Simulation summary

molybdenum(IV) telluride, sheet, two layers, parallel, Te over Te / LDA / E$_{vac}$ − E$_{VBM}$: 5.07 eV
CdSc$_{2}$Se$_{4}$, sheet, two layers, turned 180°, Se over Sc / PBE+D3(BJ) / interlayer binding energy of the bilayer: 0.304 J/m²
rocksalt aluminium arsenide (Fm$\bar{3}$m) / LDA / formation energy from the elements: -0.26 eV per atom [experimental value: AlAs (F-43m): formation enthalpy = -29 kcal/mol]
Cs2MgCdBr6 (P-3m1), 1 + 1 superlattice / LAK / CBM effective mass: 0.51 m₀
LiCuTa2O6 (R32), 1 + 1 superlattice / r²SCAN / formation energy from the elements: -2.58 eV per atom
platinum(IV) selenide, sheet, two layers, turned 180°, Se over a deeper Se / PBE+D3(BJ) / interlayer binding energy of the bilayer: 0.514 J/m²
BiSbTe$_{3}$, sheet / HSEsol (remark: doubtful) / EA: 4.26 eV
CaSb2 (Cmcm) / r²SCAN / volume per atom: 28.8 Å³/atom
ordered In$_{0.5}$Ga$_{0.5}$P$_{0.5}$As$_{0.5}$ (P$\bar{4}$m2), 2 + 2 superlattice / r²SCAN / volume per atom: 24.2 Å³/atom
hexagonal GaInO$_{3}$ (P6$_{3}$/mmc) / PBEsol / volume per atom: 11.6 Å³/atom [experimental value: volume = 11.42 Å³/atom (diffraction)]
Sc2GaAlO6 (R3) / SevenNet-0 (machine-learned potential) / G$_{H}$: 79.75 GPa / E$_{Hill}$: 208.1 GPa / c$_{11}$: 321.4 GPa / c$_{12}$: 156.7 GPa / c$_{13}$: 106.7 GPa / c$_{33}$: 246.2 GPa
ScSbSeTe2, sheet, two layers, parallel, Se over Sc / PET-OMAD-S+D3(BJ) (machine-learned potential) / interlayer binding energy of the bilayer: 0.631 J/m²
strontium dioxide (I4/mmm) / r²SCAN / calculated density: 4.755 g/cm³ / mean distance to the closest neighbouring atom: 1.857 Å / length of lattice vector a: 3.538 Å / lattice parameter c: 6.674 Å / average distance between Sr and its 10 nearest neighbours: 2.607 Å [experimental value: density = 4.71 g/cm³ (tetragonal, X-ray density), a = 5.03 Å (CaC2 type, larger face-centred tetragonal cell)]
Th$_{2}$Sn$_{3}$Bi$_{3}$ (R$\bar{3}$m), 1 + 1 superlattice / r²SCAN / density of states N(E) averaged over approximately E$_{F}$ ± 0.4 eV: 0.562 states/eV per atom
CuRh (R-3m), 1 + 1 superlattice / PBEsol / calculated density: 10.94 g/cm³ / mean distance to the closest neighbouring atom: 2.593 Å / length of lattice vector a: 2.637 Å / lattice parameter c: 12.59 Å / average distance between Rh and its 12 nearest neighbours: 2.615 Å / average distance between Cu and its 12 nearest neighbours: 2.615 Å
MnFeNi (I4mm) / MEAM (force field) / bulk elastic modulus: 161 GPa
Ta$_{2}$NbVC$_{4}$ (P$\bar{6}$m2), 2 + 2 superlattice / AM05 / net spin moment: 0.00 μB/atom
BiSbSeTe2, sheet / r²SCAN+rVV10 (remark: doubtful) / E$_{vac}$ − E$_{VBM}$: 5.25 eV
Zr$_{2}$CSe MAX phase / MACE-MPA-0 (machine-learned potential) / formation energy from the elements: -1.20 eV per atom
ordered Al$_{0.5}$Ga$_{0.5}$BP$_{2}$ (P3m1), 2 + 2 superlattice / PBEsol / volume per atom: 15.7 Å³/atom
TiVCo$_{4}$Sn$_{2}$ (P4/mmm), 1 + 1 superlattice / PBEsol / net spin moment: 0.60 μB/atom
MnNi$_{6}$Co (Amm2) / MEAM (force field) / G$_{H}$: 82.42 GPa / E$_{Hill}$: 215.5 GPa / highest zone-center phonon frequency of the computed cell: 314.3 1/cm / Poisson's ratio ν$_{H}$ in the Hill approximation: 0.307 / v$_{L}$ (polycrystal): 5.834 km s⁻¹ / speed of sound (shear waves, polycrystal): 3.077 km s⁻¹
indium sulphide, sheet, two layers, parallel, S over a deeper S / PBE+D3(BJ) / length of lattice vector a: 3.806 Å / mean distance to the closest neighbouring atom: 2.583 Å / thickness d from the bottommost to the topmost atom: 14.88 Å / interlayer separation d (center to center): 8.832 Å
CsVBr$_{3}$ (P6$_{3}$/mmc) / PBEsol (remark: not the ground state) / net spin moment: 0.60 μB/atom